Calculated properties

Formula  Space group  System  Functional  Remark  Result  experimental value
Au5NiAs  P4/mmm  -  r2SCAN  -  density of states within about 0.2 eV of the Fermi level 0.547 states/eV per atom; elastic constant C11 148.5 GPa; elastic constant C12 113.4 GPa; elastic constant C13 118.4 GPa; elastic constant C33 145.2 GPa  -
urea (CH4N2O)  P-421m  -  QSGW  -  calculated band gap 8.98 eV  optical gap 6.18 eV (optical data)
C2H9N4O4P  Cc  -  rVV10  doubtful: the cell isn't fully relaxed  volume 9.0 Å³ per atom  volume 9.31 Å³/atom (293 K, diffraction)
Ga3PdAgRhY3  P-6  -1.5% uniaxial strain along [11-20]  r2SCAN  -  lattice constant a 7.343 Å; lattice constant c 3.847 Å; density 7.402 g/cm³; mean distance to the nearest neighbour 2.752 Å; shortest distance from Pd to its first shell of neighbours 2.778 Å; longest distance from Pd to its first shell of neighbours 2.909 Å  -
C4H10N2O2  Pnma  -  HSE06+D3  -  longest distance from O to its first shell of neighbours 1.262 Å  -
ordered NaZnGe0.5Sn0.5  P-6m2  -  BEEF-vdW  -  density of states within about 0.2 eV of the Fermi level 0.356 states/eV per atom  -
zincblende manganese mononitride  -  -  LDA  -  density of states within about 0.2 eV of the Fermi level 0.640 states/eV per atom; mean Fermi velocity 1.480 10⁵ m/s  -
Sn2CuNi8Co  P3m1  -  AM05  -  magnetic moment 0.26 μB per atom  -
C2H4N2S2  P21/c  at 1 GPa  rVV10  -  lowest optical phonon at the zone centre (negative if imaginary) 68.93 cm⁻¹  -
NiCo2Lu  P4/mmm  -  r2SCAN  doubtful: it relaxed to a cell whose proportions differ from the given one's by over 8%  density of states within about 0.2 eV of the Fermi level 0.387 states/eV per atom; mean Fermi velocity 4.032 10⁵ m/s; spin polarisation near the Fermi level -74.72 %; largest spin moment on one atom 1.612 μB  -
CaCu2As2  P4/nmm  -  LDA  doubtful  extinction coefficient at 589 nm 2.087  -
ordered Hg0.5Zn0.5S0.25Se0.75  R3m  -  Stillinger-Weber (force field)  -  volume 24.5 Å³ per atom  -
Pt7Pd  Fm-3m  at 12 GPa  PBEsol  -  calculated band gap 0.00 eV  -
C6H12As2O8  P-1  -  rVV10  -  shear modulus (Hill average) 6.11 GPa; Young's modulus (Hill average) 15.91 GPa; Poisson's ratio (Hill average) 0.302  -
AgCuHgGeTe4  C2  C2 order  PBEsol  -  density 6.626 g/cm³; mean distance to the nearest neighbour 2.621 Å; lattice constant a 8.771 Å; lattice constant b 12.30 Å; lattice constant c 13.97 Å; β of the conventional cell 107.8 °  -
Cu10Pd4CoFe  C2/m  -  PBEsol  -  magnetic moment 0.28 μB per atom  -
tin sesquisulfide (Sn2S3)  R-3  -  HSE06  -  calculated band gap 1.10 eV  Sn2S3 (Pnma): band gap 1.09 eV
Gd2B3C2  Cmmm  +1.5% uniaxial strain along [001]  HSEsol  -  magnetic moment 2.06 μB per atom  -
LiSrAs  P63/mmc  -  r2SCAN+rVV10  doubtful: it includes the strain energy of another functional's geometry  formation energy -1.22 eV per atom  -
Zr4SiN5  R-3m  -  r2SCAN  -  volume 11.3 Å³ per atom  -
Hf3CoNi2Si3  P3m1  -  r2SCAN  -  density 9.083 g/cm³; mean distance to the nearest neighbour 2.391 Å; lattice constant a 3.798 Å; lattice constant c 11.65 Å; mean distance from the Hf site to its first shell of neighbours 2.832 Å  -
beta-SnSe  Cmcm  -  r2SCAN+rVV10  -  volume 26.6 Å³ per atom  SnSe (Fm-3m): volume 27.27 Å³/atom (diffraction)
ReV2S3Se3  Cm  on the lattice of Mo2ReS3Se3  r2SCAN+D3(BJ)  -  largest spin moment on one atom 0.744 μB  -
strontium metatantalate (SrTa2O6)  P-31m  -  HSE06  -  calculated band gap 6.04 eV  SrTa2O6 (Pnma): band gap 4.4 eV (powder, diffuse-reflection absorption spectroscopy)
4H-Ag  P63/mmc  -  PBEsol  -  volume 16.7 Å³ per atom  volume 18.04 Å³/atom (diffraction)
PbAg7  Fm-3m  -  PBEsol  -  lowest optical phonon at the zone centre (negative if imaginary) 54.12 cm⁻¹  -
LaMg4Ge3  P4/mmm  -  HSE06  -  density of states within about 0.2 eV of the Fermi level 0.247 states/eV per atom; shear modulus (Hill average) 36.75 GPa; Young's modulus (Hill average) 91.53 GPa; elastic constant C11 122.7 GPa; elastic constant C12 23.63 GPa; elastic constant C13 35.40 GPa  -
MgHg2ZnTe4  R3m  -  LDA  doubtful: it includes the strain energy of another functional's geometry  formation energy -0.31 eV per atom  -
Pd5Cu2  C2/m  -  r2SCAN  -  volume 14.1 Å³ per atom  -
GaPd2Ti2Sb  Ama2  at 2.5 GPa  SG4  -  volume 17.9 Å³ per atom  -
ordered PbSnS1.5Se0.5  R-3m  -  r2SCAN  -  formation energy -0.54 eV per atom  -
MoLi2NaF6  R-3  -  SevenNet-l3i5 (machine-learned potential)  -  lowest optical phonon at the zone centre (negative if imaginary) 102.6 cm⁻¹  -